DFT results

Calculations on tetragonal TiNi₄Al₅ (#123) with HSE06 hybrid DFT yield a formation energy of -0.68 eV/atom.

With DFT-LDA, we obtain for tetragonal ordered In₀.₂₅Al₀.₇₅Sb (#121) a formation energy of -0.15 eV/atom.

With PET-OMat-S (machine-learned potential), we obtain for Sr2CdP2 (P3m1) a formation energy of -0.83 eV/atom.

With RPA@r2SCAN, we obtain for HfTi2Zn3 (P4/mmm) a formation energy of -0.18 eV/atom.

With rVV10, we obtain for Bi3SbSe2Te4 (R3m) (+0.75% uniaxial strain along [1-100]) a calculated band gap of 0.25 eV.

Calculations on tetragonal SrPtGe₃ (#107) (pressurized to 5 GPa) with DFT (PBEsol) (remark: without LO-TO splitting) yield a highest zone-center phonon of 252 cm-1.

Calculations on cubic Sr₂RuH₆ (#225) ((001) in-plane biaxial strain of +1%) with PET-MAD-S 1.6+D3(BJ) (machine-learned potential) yield a volume of 12.1 Å³/atom. Experimentally, unstrained Sr2RuH6 (Fm-3m) has a volume of 12.19 Å³/atom (diffraction).

Calculations on monoclinic Sr₃Al₂As₄ (#15) (pressurized to 1.5 GPa) with MACE-MPA-0 (machine-learned potential) yield a volume of 26.4 Å³/atom.

With DFT (PBEsol), we obtain for trigonal LiLuTe₂ (#156) a bulk modulus of 32 GPa.

Calculations on YCuAs (P63/mmc) with TM yield a formation energy of -0.94 eV/atom.

Calculations on rhombohedral VTiCN (#160) (pressurized to 2.5 GPa) with r2SCAN meta-GGA yield a change in volume of -0.812 %.

Calculations on tetragonal LaPdAsF (#129) with PET-MAD-S 1.6 (machine-learned potential) (remark: doubtful: it relaxed to a cell whose proportions differ from the given one's by over 8%) yield a lowest optical phonon at the zone centre (negative if imaginary) of 76.07 cm⁻¹.

Calculations on PdPt (C2/m) with r2SCAN+D3(BJ) yield a density of states within about 0.2 eV of the Fermi level of 1.794 states/eV per atom and a mean Fermi velocity of 3.041 10⁵ m/s.

With DFT (PBEsol), we obtain for tetragonal Hf₂RuZn (#123) a bulk modulus of 160 GPa.

Calculations on AgPN2 (I-42d) (at 16 GPa) with HSE06 hybrid DFT yield a calculated band gap of 3.71 eV.

Calculations on tetragonal Ca₂VO₄ (#139) (with the lattice vectors of Sr₂VO₄) with DFT-LDA yield a density of states within about 0.2 eV of the Fermi level of 0.326 states/eV per atom, a spin polarisation near the Fermi level of 80.26 % and a largest spin moment on one atom of 0.577 μB.

Calculations on monoclinic MgZnHfTiN₄ (#10) with HSE06 hybrid DFT yield a density of 7.386 g/cm³, a mean distance to the nearest neighbour of 2.137 Å, a lattice constant a of 5.311 Å, a lattice constant b of 3.107 Å, a lattice constant c of 5.370 Å and a β of the conventional cell of 109.3 °.

With DFT (PBEsol), we obtain for monoclinic NbAl₇ (#10) a volume of 16.2 Å³/atom.

Calculations on tetragonal CaTi₂Pt₂ (#139) with HSEsol yield a lowest optical phonon at the zone centre (negative if imaginary) of 114.0 cm⁻¹.

With DFT (PBEsol), we obtain for tetragonal InBi (indium bismuthide) (#129) (remark: doubtful: it relaxed to a cell whose proportions differ from the given one's by over 8%; without LO-TO splitting) a highest zone-center phonon of 121 cm-1.

Calculations on hexagonal Re₂MoS₄Se₂ (#187) with HSEsol yield a largest spin moment on one atom of 0.489 μB.

With PBE0, we obtain for orthorhombic ordered Ge₀.₂₅Sn₀.₇₅O₂ (#47) (with the lattice vectors of HfSn₃O₈) a calculated smallest direct gap of 2.601 eV.

With HSE06 hybrid DFT, we obtain for AgCuGa2O4 (P-6m2) (-1.2% biaxial strain in the (0001) plane) a lattice constant a of 2.953 Å, a lattice constant c of 11.95 Å, a density of 6.896 g/cm³, a mean distance to the nearest neighbour of 1.949 Å, a shortest distance from Ga to its first shell of neighbours of 1.982 Å and a longest distance from Ga to its first shell of neighbours of 1.983 Å.

With AM05, we obtain for Ca4SrO5 (I4/m) a volume of 14.4 Å³/atom.

Calculations on tetragonal Fe₇Ga (#139) (+3% biaxial strain parallel to (110), zero out-of-plane strain) with r2SCAN meta-GGA (remark: without LO-TO splitting) yield a highest zone-center phonon of 276 cm-1.

Calculations on trigonal TaMn₃Ge₂C₂ (#156) with r2SCAN meta-GGA yield a density of states within about 0.2 eV of the Fermi level of 0.330 states/eV per atom, a spin polarisation near the Fermi level of -35.79 % and a largest spin moment on one atom of 2.438 μB.

Calculations on rhombohedral Cu₄Ni₂Sn₃Sb₃ (#155) ((11-20) in-plane biaxial strain of +1%) with PET-OMat-S (machine-learned potential) yield an energy relative to the unstrained cell of 1.234 meV/atom and a mean in-plane stress, positive in tension of 1.082 GPa.

With LDA (VWN), we obtain for 3R-niobium disulfide a density of states within about 0.2 eV of the Fermi level of 0.942 states/eV per atom and a mean Fermi velocity of 2.285 10⁵ m/s.

With DFT (PBEsol), we obtain for trigonal LaHfPt₂Ge₂ (#164) an elastic constant C33 of 156.1 GPa, an elastic constant C44 of 48.59 GPa, a Drude plasma energy (mean over directions) of 3.637 eV, a Drude plasma energy (in the basal plane) of 3.320 eV, a Drude plasma energy (along c) of 4.199 eV and a resistivity times mean free path, ρλ (mean over directions) of 19.89 10⁻¹⁶ Ω m².

Calculations on tetragonal Tl₂CdZnF₆ (#123) with PET-MAD-S 1.6 (machine-learned potential) yield a volume of 15.6 Å³/atom.

Calculations on zinc-blende cadmium sulphide with DFT-LDA yield a shear modulus (Hill average) of 18.25 GPa, a Young's modulus (Hill average) of 50.03 GPa, an elastic constant C11 of 77.85 GPa, an elastic constant C12 of 57.52 GPa and an elastic constant C44 of 27.01 GPa. As measured, CdS (P63mc) has a Young's modulus of 42 GPa. As measured, CdS (hexagonal, P63mc) has a shear modulus of 15 GPa (polycrystal, 293 K).

Calculations on Ag5Sn (R32) (+1.2% biaxial strain in the (10-10) plane) with DFT (PBEsol) yield a volume of 17.8 Å³/atom.